DFT results

With r2SCAN meta-GGA, we obtain for Li2Cr2O7 in C2/c a V/N of 12.9 Å³/atom.
With r2SCAN+rVV10, we obtain for CsLuCdTe3 in Cmcm a V/N of 36.3 Å³/atom. Experiment gives CsLuCdTe3 (Cmcm) a volume of 36.40 Å³/atom (293 K, diffraction).
With r2SCAN+rVV10, we obtain for Nb3S2 in I4/mmm a V/N of 17.2 Å³/atom.
With r2SCAN+rVV10, we obtain for CdGaSbS in R3m a V/N of 26.8 Å³/atom.
With r2SCAN meta-GGA, we obtain for TiV2N in P4/nmm a V/N of 11.7 Å³/atom.
Calculations on LaScGe in I4/mmm with GGA-PBEsol yield a V/N of 24.8 Å³/atom.
With r2SCAN+U, we obtain for SrMoF6 in C2/m a V/N of 20.3 Å³/atom.
Calculations on RaPd3P2 in C2/m with r2SCAN meta-GGA yield a V/N of 19.2 Å³/atom.
With r2SCAN meta-GGA, we obtain for Cd2Zn in Fm-3m a V/N of 21.4 Å³/atom.
Calculations on Pt5B2 in C2/c with r2SCAN meta-GGA yield a V/N of 13.4 Å³/atom.
With r2SCAN meta-GGA, we obtain for TiMoN2 in P4/mmm a V/N of 9.9 Å³/atom.
Calculations on MnFeAl4 in P4/mmm (NM calculation) with r2SCAN meta-GGA yield a V/N of 12.7 Å³/atom.
With r2SCAN+U, we obtain for CaTi2O4-type Fe3O4 a V/N of 9.9 Å³/atom. In experiments on Fe3O4 (Fd-3m), the volume is 10.56 Å³/atom (diffraction).
Calculations on Hf5AgSb3 in P63/mcm (NM calculation) with r2SCAN meta-GGA yield a V/N of 20.7 Å³/atom.
Calculations on ZrTiW4 in F-43m with r2SCAN meta-GGA yield a V/N of 17.9 Å³/atom.
Calculations on Li3BN2 in P21/c with r2SCAN meta-GGA yield a V/N of 9.3 Å³/atom. Experiment gives Li3BN2 (P42/mnm) a volume of 9.45 Å³/atom (diffraction).